DFT results

O4 Sc1 Ta1 in Pmn2_1 by SevenNet-0+D3(BJ) (machine-learned potential) (remark: without LO-TO splitting) => highest Γ-point phonon frequency 988 cm⁻¹
Cl6 Cs2 Th1 in P-3m1, neutral native Cl interstitial (Cl_i), 27-atom host supercell, chemical potentials taken from the elemental phases by PET-OMat-S (machine-learned potential) => defect formation energy 0.42 eV
Ba1 Os1 P2 Rh1 in I-4m2 by HSE06 hybrid DFT => mean density of states in a window of roughly ±0.4 eV centred on EF 0.291 states/eV per atom
(100) Ru1 Ti3 surface in Immm, film thickness 9.2 Å by r2SCAN meta-GGA => average nearest-neighbor distance 2.528 angstrom, extent of the slab's atomic coordinates along the surface normal 7.599 angstrom, smallest interatomic separation 2.409 angstrom
(100) Cl2 Rb1 surface in I4/mmm, film thickness 11.2 Å by DFT (PBEsol) => EA 3.80 eV
Ni1 O2 Rb3, (100)-oriented slab, with a thickness of about 9 Å by DFT (PBEsol) => unit-cell parameter a 6.229 angstrom, length of lattice vector b 7.251 angstrom, average nearest-neighbor distance 2.177 angstrom, z_max − z_min of the atomic positions 7.244 angstrom
Au1 Ba1 Mg2 Pt1 in I4mm by r2SCAN meta-GGA => atomic volume 23.9 Å3/atom
ThSi2-type YSi2 in I41/amd, Sc substituting for Y, 1 in 10 by r2SCAN meta-GGA => mean density of states in a window of roughly ±0.4 eV centred on EF 0.396 states/eV per atom
Al1 Ti3 in Pmmn by PET-OMat-S (machine-learned potential) => atomic volume 16.8 Å3/atom; vs experiment: Al1 Ti3 (P63/mmc): volume 16.72 Å³/atom (300 K, diffraction)
InAl2Sb3 in C2, (100) surface, 6.7 Å film by HSE12 => calculated Eg (direct) 0.839 eV
MoPt6Ni5, (001) film, about 11 Å thick ({110} on the underlying tetragonal axes), with Fe for the outermost Ni by optPBE-vdW => workfunction 5.22 eV
(010) Cl1 Na1 O2 surface in C2/c, film thickness 12.9 Å by HSE06 hybrid DFT => ionization potential (IP) 5.38 eV
Ge1 W3 in Pm-3n, neutral C interstitial defect (C_i), 32-atom simulation cell, W-rich chemical potentials by vdW-DF2 (remark: doubtful: it includes the strain energy of another functional's geometry) => defect formation energy 4.60 eV
(0001) In1 Pd3 surface in P6_3/mmc, film thickness 11.3 Å by r2SCAN+rVV10 => surface energy per unit area 1.61 J m⁻²
(001) F6 Re1 Sr1 surface in Fm-3m, film thickness 13.0 Å by HISS => maximum spin magnetic moment on a single atom 1.844 Bohr magnetons
Ag4 La5 Y1 in P4/mmm by DFT (PBEsol) => lowest ω_opt(Γ) (< 0 if imaginary) 29.17 cm⁻¹